## WHfO4 [Cmmm]
r2SCAN+rVV10 results
density of states within about 0.2 eV of the Fermi level: 0.754 states/eV per atom

## TiSnSi2O8 [C2]
DFT-LDA results
energy of formation: -2.8 eV/atom

## ordered Hf0.5Ti0.5GeSi [F222], uniaxially strained by -3% along [100]
PET-OMat-S (machine-learned potential) results
energy relative to the unstrained cell: 11.22 meV/atom
uniaxial stress, positive in tension: -7.662 GPa

## Na3HI2 [P4/mmm]
HSE06@PBE results
calculated band gap: 4.6 eV

## BaMn2As2 [I4/mmm], +3% (110) biaxial strain
DFT (PBEsol) results
density of states within about 0.2 eV of the Fermi level: 0.175 states/eV per atom
largest spin moment on one atom: 3.184 μB
energy relative to the unstrained cell: 11.93 meV/atom
mean in-plane stress, positive in tension: 2.896 GPa
experimental value: unstrained BaMn2As2 (ThCr2Si2 type, I4/mmm): ordered moment 3.9 μB (for Mn)

## hexagonal LiIO3, -2% (0001) biaxial strain
DFT (PBE) results
volume: 13 Å³/atom
experimental value: unstrained LiIO3 (P63): volume 13.44 Å³/atom (diffraction)

## Rb2CdHfSe4 [P-6m2]
DFT (PBE) results
lattice constant a: 4.727 Å
lattice constant c: 14.89 Å
density: 4.484 g/cm³
mean distance to the nearest neighbour: 2.778 Å

## ordered Cd0.5Zn0.5S [P3m1], -4.5% (0001) biaxial strain
DFT (PBE) results
remark: without LO-TO splitting
top optical phonon: 344 cm-1

## NbW2Mo2Si10 [Fmmm]
PET-OMAD-S (machine-learned potential) results
remark: without LO-TO splitting
top optical phonon: 406 cm-1

## MoGeSi [I4mm], +2.4% (110) biaxial strain
MACE-MPA-0 (machine-learned potential) results
energy relative to the unstrained cell: 21.85 meV/atom
mean in-plane stress, positive in tension: 9.388 GPa

## Hf9V4Si [P63/mmc]
DFT (PBE) results
largest spin moment on one atom: 0.000 μB

## NiHfO3 [R-3]
r2SCAN meta-GGA results
net moment: 0.4 μB/atom

## Mg5Co9P7 [P-6], -1% uniaxial strain along [0001]
DFT (PBEsol) results
mean transverse strain: 0.323 %

## Mg2Ir5CoB2 [P4/mbm]
DFT (PBE) results
largest spin moment on one atom: 1.920 μB

## ordered Ga0.5Al0.5As0.5Sb0.5 [R3m]
r2SCAN+rVV10 results
mean electron mass: 0.23 m_e

## TiPt2Pd [P4mm]
MACE-MPA-0 (machine-learned potential) results
lowest optical phonon at the zone centre (negative if imaginary): 62.12 cm⁻¹

## BaLaPd4As4 [C2/m]
DFT (PBEsol) results
density of states within about 0.2 eV of the Fermi level: 0.387 states/eV per atom

## Cs6FeGe2O8 [P-1]
r2SCAN meta-GGA results
largest spin moment on one atom: 3.620 μB

## GaNbO4 [Cmmm]
DFT (PBE) results
remark: doubtful: it includes the strain energy of another functional's geometry
energy of formation: -2.2 eV/atom

## ZrTiC [R3m]
vdW-DF results
density of states within about 0.2 eV of the Fermi level: 0.584 states/eV per atom
mean Fermi velocity: 3.087 10⁵ m/s

## FeAlO3 [R32]
DFT (PBE) results
remark: not the ground state
net moment: 0.9 μB/atom
experimental value: FeAlO3 (orthorhombic, Pna21): saturation moment per atom 0.08 μB (powder, approximate, spontaneous magnetization per Fe)

## ZnO
TPSS results
mean electron mass: 0.16 m_e
experimental value: electron mass 0.3 m_e

## Co2Ni2Cu [R3m], +1.5% (0001) biaxial strain
EAM (force field) results
energy relative to the unstrained cell: 5.056 meV/atom
mean in-plane stress, positive in tension: 4.612 GPa

## BaZrS3 [P63/mmc]
HSEsol results
calculated band gap: 0.6 eV
experimental value: BaZrS3 (distorted perovskite, Pnma): band gap 1.85 eV (ceramic, optical measurement)

## Cu
GFN1-xTB (tight binding) results
shear modulus (Hill average): 21.34 GPa
Young's modulus (Hill average): 58.27 GPa
elastic constant C11: 89.45 GPa
elastic constant C12: 63.40 GPa
elastic constant C44: 29.70 GPa
Poisson's ratio (Hill average): 0.365
experimental value: shear modulus 46 GPa (99.90% pure), Young's modulus 130 GPa (fcc, 298 K), C11 168.4 GPa (single crystal, 300 K, adiabatic), C12 122.1 GPa (fcc), C44 75 GPa (cubic, single crystal, 298 K), Poisson's ratio 0.34 (fcc, 293 K)

## ordered Ge0.25Si0.75O2 [Cmmm], -0.5% (001) biaxial strain
DFT (PBEsol) results
volume: 8 Å³/atom

## Hf2S3Se [P3m1], +3% biaxial strain in the (0001) plane
GW (G₀W₀@PBE) results
calculated smallest direct gap: 2.450 eV

## ordered Hg0.5Cd0.5Se [P3m1], shear strain of +4.5% between the [1-100] and [0001] directions
DFT (PBEsol) results
lowest optical phonon at the zone centre (negative if imaginary): 24.07 cm⁻¹

## 1T-FeCl2 [P-3m1]
rev-vdW-DF2 results
volume: 20 Å³/atom
experimental value: FeCl2 (R-3m): volume 21.91 Å³/atom (diffraction)

## Bi3AsSeTe5 [Cm]
mBJ results
mean electron mass: 0.17 m_e

## ScAl2N3 [P63mc], shear strain of +2.25% between the [1-100] and [11-20] directions
DFT (PBEsol) results
lowest optical phonon at the zone centre (negative if imaginary): 74.25 cm⁻¹
mean electronic relative permittivity: 5.553
long-wavelength refractive index (mean over directions): 2.357

## zinc-blende CdS [F-43m]
DFT (PBE) results
volume: 26 Å³/atom
experimental value: volume 24.81 Å³/atom (diffraction)